{"formula": "cubic CuInSn", "sg": "#216", "xc": "DFT-PBEsol", "V/N [Å^3/atom]": 21}
{"formula": "monoclinic MgBeZn₄S₆", "sg": "#8", "xc": "DFT-HSE06", "lattice parameter a [angstrom]": 6.566, "b lattice parameter [angstrom]": 11.37, "unit-cell parameter c [angstrom]": 6.209, "mass per unit volume [g/cm^3]": 3.490, "average nearest-neighbor distance ⟨d_NN⟩ [angstrom]": 2.254, "angle between the a and c axes of the conventional cell [degrees]": 90.03}
{"formula": "trigonal Hf₅NbAl₂C₄", "sg": "#156", "xc": "PET-OMAD-S (machine-learned potential)", "V/N [Å^3/atom]": 15}
{"formula": "cubic WPd₃", "sg": "#223", "xc": "DFT-r2SCAN", "ν_VRH": 0.368, "longitudinal wave speed c_L in a polycrystal [km s⁻¹]": 4.921, "transverse sound velocity v_t of the polycrystalline aggregate [km s⁻¹]": 2.250, "Debye temperature (elastic) [K]": 305.5}
{"formula": "triclinic C₁₈H₁₂N₂Se₂", "sg": "#2", "xc": "HSE06+D3(BJ)", "remark": "doubtful: it relaxed to a cell whose proportions differ from the given one's by over 8%", "enthalpy of formation [eV/atom]": 0.1}
{"formula": "tetragonal VPd₅As", "sg": "#123", "xc": "PET-OMat-S (machine-learned potential)", "G_VRH [GPa]": 50.45, "VRH-averaged elastic modulus E [GPa]": 136.2, "stiffness matrix element C11 [GPa]": 184.5, "stiffness matrix element C12 [GPa]": 126.3, "stiffness matrix element C13 [GPa]": 135.1, "stiffness matrix element C33 [GPa]": 204.0}
{"formula": "Ba2SnGeO6", "sg": "P4/mmm", "xc": "DFT-HSE06", "computed band gap [eV]": 1.9}
{"formula": "orthorhombic Bi₂S₃", "sg": "#56", "case": "+0.8% biaxial strain in the (001) plane", "expt.": "unstrained Bi2S3 (Pnma): volume = 24.91 Å³/atom (diffraction)", "xc": "MACE-MPA-0 (machine-learned potential)", "V/N [Å^3/atom]": 30}
{"formula": "Cs3K2AgSb2", "sg": "R-3m", "xc": "MACE-MPA-0 (machine-learned potential)", "G_VRH [GPa]": 7.39, "VRH-averaged elastic modulus E [GPa]": 19.21, "stiffness matrix element C11 [GPa]": 26.71, "stiffness matrix element C12 [GPa]": 10.56, "stiffness matrix element C13 [GPa]": 7.09, "stiffness matrix element C33 [GPa]": 43.11}
{"formula": "monoclinic Sr₂Pb₂Mg₂P₂BiSb", "sg": "#8", "case": "on the lattice of Sr2Ca2Mg2P2BiSb", "xc": "HSE12", "computed band gap [eV]": 0.8}
{"formula": "monoclinic Co₂PtCu₈", "sg": "#12", "xc": "EAM (force field)", "bulk modulus K [GPa]": 144}
{"formula": "orthorhombic CaTi₂O₄", "sg": "#63", "case": "+0.5% biaxial strain in the (001) plane", "xc": "DFT-r2SCAN", "longest Ti–X distance (X = first-shell neighbor) [angstrom]": 2.129, "out-of-plane strain normal to (001) [%]": -0.403}
{"formula": "orthorhombic InAl₃As₃Bi", "sg": "#38", "xc": "DFT-HSE06", "computed lowest direct band-gap energy E_dir [eV]": 0.704, "hole effective mass m_h* harmonically averaged over directions [m0]": 0.163}
{"formula": "cubic Ag₃PO₄", "expt.": "refractive index = 1.975 (cubic H2_1, at 589 nm)", "xc": "DFT-r2SCAN", "optical absorption threshold at 10 per micron [eV]": 4.159, "reflectance at 589 nm [%]": 12.53, "RI at 589 nm": 2.094, "k at 589 nm": 0.056, "RI at 193 nm": 2.009, "k at 193 nm": 0.944}
{"formula": "orthorhombic Mn₃Cu₂Mg₃", "sg": "#71", "xc": "DFT-PBEsol", "V/N [Å^3/atom]": 15}
{"formula": "FeN3O3Br", "sg": "P63mc", "case": "at 2 GPa", "xc": "HSE06+D3", "computed band gap [eV]": 2.4}
{"formula": "monoclinic BaPd₂P₂", "sg": "#12", "case": "at 3 GPa", "xc": "DFT-PBEsol", "remark": "doubtful", "D(E) averaged from about 0.2 eV below to about 0.2 eV above E_F [states/eV per atom]": 0.462}
{"formula": "orthorhombic Cd₄ZnS₄Te", "sg": "#44", "xc": "DFT-PBEsol", "m_e* [m0]": 0.09}
{"formula": "Ge2BiNbO6", "sg": "R3", "case": "on the lattice of Sn2BiNbO6", "xc": "r²SCAN+rVV10", "average nearest-neighbor distance ⟨d_NN⟩ [angstrom]": 2.040, "average distance from the Ge site to its 3 nearest neighbors [angstrom]": 2.002}
{"formula": "tetragonal TiAu₂In", "sg": "#123", "xc": "r²SCAN-L", "D(E) averaged from about 0.2 eV below to about 0.2 eV above E_F [states/eV per atom]": 0.511, "average Fermi velocity [10⁵ m/s]": 5.957, "spin polarization ratio near the Fermi energy [%]": 11.00, "largest local spin magnetic moment μ_spin [μB]": 0.718}
{"formula": "tetragonal SrSc₂ZrO₆", "sg": "#123", "xc": "DFT-r2SCAN", "m_e* [m0]": 0.85}
{"formula": "tetragonal Pd₂CuGa", "sg": "#123", "xc": "DFT-HSE06", "Debye temperature (elastic) [K]": 333.7}
{"formula": "orthorhombic CoGaGe", "sg": "#62", "case": "-1.5% biaxial strain in the (001) plane", "xc": "DFT-PBEsol", "D(E) averaged from about 0.4 eV below to about 0.4 eV above E_F [states/eV per atom]": 0.585, "E_strained − E_unstrained [meV atom⁻¹]": 3.719, "mean in-plane normal stress in the tension-positive convention [GPa]": -2.896}
{"formula": "trigonal InAl₃P₃As", "sg": "#156", "xc": "DFT-r2SCAN", "V/N [Å^3/atom]": 22}
{"formula": "rhombohedral AuGa₄Sb", "sg": "#166", "xc": "DFT-r2SCAN", "D(E) averaged from about 0.2 eV below to about 0.2 eV above E_F [states/eV per atom]": 0.377}
{"formula": "orthorhombic RuPd₄NiSi₃", "sg": "#38", "xc": "PBEsol+DMFT", "computed band gap [eV]": 0.0}
{"formula": "CoCuBi", "sg": "F-43m", "xc": "PET-OMat-S (machine-learned potential)", "frequency of the lowest Γ-point optical mode (negative values denote imaginary frequencies) [cm-1]": 122.8}
{"formula": "tetragonal LiAgSc₂Se₄", "sg": "#82", "xc": "DFT-r2SCAN", "m_e* [m0]": 1.12}
{"formula": "orthorhombic TaNbPd₄", "sg": "#65", "case": "-2% biaxial strain in the (001) plane", "xc": "DFT-r2SCAN", "longest Nb–X distance (X = first-shell neighbor) [angstrom]": 2.774, "out-of-plane strain normal to (001) [%]": 1.379}
{"formula": "monoclinic In₂GaP₂As", "sg": "#8", "xc": "N12-SX", "computed lowest direct band-gap energy E_dir [eV]": 1.353}
{"formula": "orthorhombic Rh₃Zn", "sg": "#44", "case": "-0.75% biaxial strain in the (100) plane", "xc": "DFT-r2SCAN", "computed band gap [eV]": 0.0}
{"formula": "alpha-SnSe", "sg": "Pnma", "expt.": "smallest direct gap = 1.06 eV (orthorhombic layered, single crystal, 300 K, spectroscopic ellipsometry)", "xc": "DFT (LDA)", "computed lowest direct band-gap energy E_dir [eV]": 0.843}